Calculated properties

| crystal | symmetry | system | functional | result | lab value |
|---|---|---|---|---|---|
| LiGaO2 (lithium gallate) | I-42d | - | DFT (LDA) | average volume per atom 10.4 Å3/atom | LiGaO2 (Pna21): volume = 10.75 Å³/atom (diffraction) |
| Lu3TaN4 | Cmmm | - | DFT-PBEsol | near-Fermi-level density of states (DOS, window half-width ≈ 0.2 eV) 0.213 states/eV per atom; G_H 171.9 GPa; VRH-averaged elastic modulus E 412.5 GPa; ν_H 0.199; polycrystalline longitudinal sound velocity 5.910 km s⁻¹; shear sound speed (polycrystalline) 3.622 km s⁻¹ | - |
| CrC2 | P6/mmm | in the CrB2 lattice | HISS | net magnetization 1.09 μ_B/atom | - |
| cubic Hf3N4 | I-43d | - | TASK | calculated bandgap energy 1.74 eV | band gap = 1.8 eV (cubic (c-Hf3N4)) |
| HfZrW2Ge2 | I4mm | - | DFT-PBEsol | min. optical phonon freq. at Γ (imag. as negative) 100.1 cm-1 | - |
| HfNi6Ge | P-6m2 | - | r2SCAN+rVV10 | formation enthalpy -0.27 eV atom⁻¹ | - |
| SnW4S3Se7 | P3m1 | - | rVV10 | formation enthalpy -0.26 eV atom⁻¹ | - |
| BaSrMg4Ag6 | P6/mmm | +3% equibiaxial strain in (10-10) | rVV10 | near-Fermi-level density of states (DOS, window half-width ≈ 0.4 eV) 0.477 states/eV per atom | - |
| CaZrO3 (calcium zirconate) | R3c | - | rigid-ion Morse (force field) | min. optical phonon freq. at Γ (imag. as negative) 158.1 cm-1 | - |
| K3AlP2 | Ibam | +0.8% biaxial strain in the (001) plane | DFT-HSE06 | calculated bandgap energy 1.53 eV | - |
| D1a WNi4 | - | uniaxially strained by +1% along [100] | CHGNet 0.3.0 (machine-learned potential) | min. optical phonon freq. at Γ (imag. as negative) 110.6 cm-1 | - |
| LaIrP | P6_3/mmc | - | TM | average volume per atom 20.3 Å3/atom | - |